wurtzite InN | PET-MAD-S 1.6 (machine-learned potential) | G$_H$ 54.51 GPa | polycrystalline Young's modulus (Hill) 144.7 GPa | C$_{11}$ 220.2 GPa | C$_{12}$ 111.6 GPa | C$_{13}$ 91.65 GPa | C$_{33}$ 223.9 GPa [expt.: C12 104 GPa (298 K); InN (P63mc): C11 225 GPa (film, grazing-incidence inelastic x-ray scattering), C13 108 GPa (film, grazing-incidence inelastic x-ray scattering), C33 265 GPa (film, grazing-incidence inelastic x-ray scattering)]
AgMgAuSn [F-43m], at 4.5 GPa | DFT-PBEsol | cell volume per atom 18.1 Å3/atom
GeMg$_2$O$_6$Si [#8] | AM05 | cell volume per atom 10.7 Å3/atom
Al$_5$Ta$_3$ [#47], under biaxial strain of +2% in the (001) plane | LAK | DOS within ~0.2 eV of E$_F$ 0.469 states/eV per atom
AlLa$_2$O$_6$Sc [#148], under biaxial strain of -1.6% in the (0001) plane | HSEsol | computed bandgap 6.03 eV
InBP2 [P-4m2], +3% biaxial strain in the (001) plane | DFT-PBE | unit cell dimension a 3.702 Å | c lattice constant 5.477 Å | ρ 4.149 g/cm^3 | average nearest-neighbor distance 2.221 Å | d$_{min}$(In–first shell) 2.512 Å | distance from In to its farthest first-shell neighbor 2.512 Å
Ba3SrNb2O9 [P-3m1], -1.5% biaxial strain in the (0001) plane | DFT (LDA) | m$_e$* 0.66 m0
RuPC [Pmm2] | DFT-PBEsol | DOS within ~0.2 eV of E$_F$ 0.459 states/eV per atom
Bi$_3$Sb [#160], under biaxial strain of +0.5% in the (0001) plane | DFT-PBEsol | strain energy per atom 0.414 meV/atom | direction-averaged in-plane stress σ$_{ip}$ (positive for tension) 0.409 GPa
GeHf$_2$O$_8$Si [#156] | MACE-MPA-0 (machine-learned potential) | cell volume per atom 24.2 Å3/atom
α-H$_2$LiN [#82], under biaxial strain of -4.5% in the (110) plane | DFT-r2SCAN | m$_e$* 0.56 m0
FeNi [#12], -3% axial strain in the [010] direction | PW91 | net magnetic moment μ 1.56 μB/atom [expt.: unstrained Fe0.5Ni0.5 (alloy, Fm-3m): saturation moment per atom 1.65 μB (magnetisation)]
Cu$_3$O$_2$Tl [#166] | DFT-PBEsol | ρ 7.214 g/cm^3 | average nearest-neighbor distance 1.964 Å | unit cell dimension a 5.824 Å
CoMnNi$_6$ [#123], +2% axial strain in the [001] direction | MEAM (force field) | strain energy per atom 1.994 meV/atom | tension-positive uniaxial stress 2.909 GPa
PbAl2ZrO6 [P4/mmm], at 16 GPa | DFT-PBE | cell volume per atom 9.7 Å3/atom
Ga$_3$InSSe$_3$ [#156] | PBE+D3(BJ) | computed lowest direct band-gap energy E$_{dir}$ 0.696 eV
YSc6N7 [R-3m], -1.5% biaxial strain in the (0001) plane | DFT-PBEsol | cell volume per atom 11.3 Å3/atom
L12 Ni$_3$Si | DFT-PBEsol | unit cell dimension a 3.462 Å | ρ 8.173 g/cm^3 | average nearest-neighbor distance 2.448 Å [expt.: a = 3.506 Å (β1, AuCu3 type), density 7.9 g/cm³ (cubic)]
Cu$_6$MoNb [#187], external pressure of 8 GPa | PET-MAD-S 1.6 (machine-learned potential) | cell volume per atom 12.4 Å3/atom
Pb2ZnSeTe2 [P3m1] | DFT-PBE | hole effective mass m$_h$* harmonically averaged over directions 0.549 m0
Pb2SeTe [R-3m] | DFT-PBEsol | cell volume per atom 30.8 Å3/atom
NiAu [P4/mmm], spins ferromagnetic | r2SCAN+rVV10 (remark: doubtful: it includes the strain energy of another functional's geometry) | heat of formation 0.13 eV atom⁻¹
As$_2$In$_4$PSb [#38], [001], [100] shear strain component = +6.75% | WC | computed bandgap 0.00 eV
AgORb [#139] | PBE+D3(BJ) (remark: doubtful) | hole effective mass m$_h$* harmonically averaged over directions 3.828 m0